Calculated properties

1. Na3CuCl4 [I-42m]: DFT-HSE06 calculated minimum direct energy gap 3.685 eV
2. tantalum oxide Ta2O5 [Pmmn], -3% uniaxial strain along [010]: PET-OMAD-S (machine-learned potential) (remark: doubtful) energy difference ΔE with respect to the unstrained lattice 9.486 meV atom⁻¹, longitudinal stress in uniaxial tension (+) or compression (−) -7.087 GPa
3. intermetallic Zr2VGa3 [R-3m]: DFT-HSE06 average volume per atom 17.3 Å³/atom
4. Al4 As4 In1 N1 [Imm2]: DFT-r2SCAN E_form -0.53 eV per atom
5. rhombohedral BaTiO3 [R3m], at 16 GPa: PET-OMAD-S (machine-learned potential) average volume per atom 11.6 Å³/atom; vs experimental value: BaTiO3 (R3m) at ambient pressure: volume = 12.85 Å³/atom (diffraction)
6. intermetallic RePd8 [I4/mmm]: HSEsol average volume per atom 14.3 Å³/atom
7. Ga3P2As [I-4m2], -2% biaxial strain in the (001) plane: DFT-r2SCAN min. optical phonon freq. at Γ (imag. as negative) 88.39 1/cm
8. lithium niobium oxide Li3NbO4 [I4/mmm], at 6 GPa: rev-vdW-DF2 (remark: doubtful: the run may have ended in a false, metastable or unconverged electronic or spin state) calculated electronic band gap 0.00 eV
9. Cd1 Cu2 S2 Se2 V1 [Fmm2]: HISS magnetic moment per atom 0.12 μ_B/atom
10. gallium aluminum nitride GaAl2N3 [Immm], +1.5% biaxial strain in the (010) plane: GW (G0W0@r2SCAN) calculated electronic band gap 4.20 eV; vs experimental value: GaAl2N3 (alloy, P63mc): band gap = 4.87 eV (film, optical transmittance and reflectance)
11. Cl2 S1 Sc2 Se1 [Pmm2]: r2SCAN+D3(BJ) Γ-point frequency of the computational cell's topmost phonon branch 337.4 1/cm, formation energy referenced to the Pmmn phases of ScSCl and ScSeCl 9.632 meV atom⁻¹
12. Cd7Sn [Fm-3m], on the lattice of Ag7Sn: DFT (LDA) DOS within ~0.2 eV of E_F 0.310 states/eV per atom